Computed values

K₂TeO₄ [Pnma] / DFT (r2SCAN) / volume: 19.4 Å³/atom; vs measured: volume 18.52 Å³/atom (diffraction)
AlSbO₄ [I4₁md] / r²SCAN+rVV10 / volume: 10.2 Å³/atom
NaCa₂Ta₃O₁₀ [P2₁] / DFT (r2SCAN) / volume: 13.6 Å³/atom
Ba₂Nb₇O₈F₂ [I4/mmm] / DFT (r2SCAN) / volume: 14.2 Å³/atom
LiMg₇AlV₆O₁₅ [P1] / r²SCAN+U / volume: 9.5 Å³/atom
SnTaO₃ [Fd-3m] / DFT (r2SCAN) / volume: 14.7 Å³/atom; vs measured: SnTaO3 (Pm-3m): volume 11.68 Å³/atom (diffraction)
Cd₃Al₇B₁₂ [P-6m2] / DFT (r2SCAN) / volume: 10.7 Å³/atom
TiCuGaGe [Pmmm] / DFT (r2SCAN) / volume: 14.4 Å³/atom
D03 Ta₃W / DFT (r2SCAN) / volume: 17.4 Å³/atom
LaScZr₂S₆ [C2/m] / DFT (r2SCAN) / volume: 21.9 Å³/atom
Na₄P₂Se₆ [P-1] / r²SCAN+rVV10 / volume: 26.0 Å³/atom
Sc₇Ta₂N₇ [P4/nmm] / DFT (r2SCAN) / volume: 12.3 Å³/atom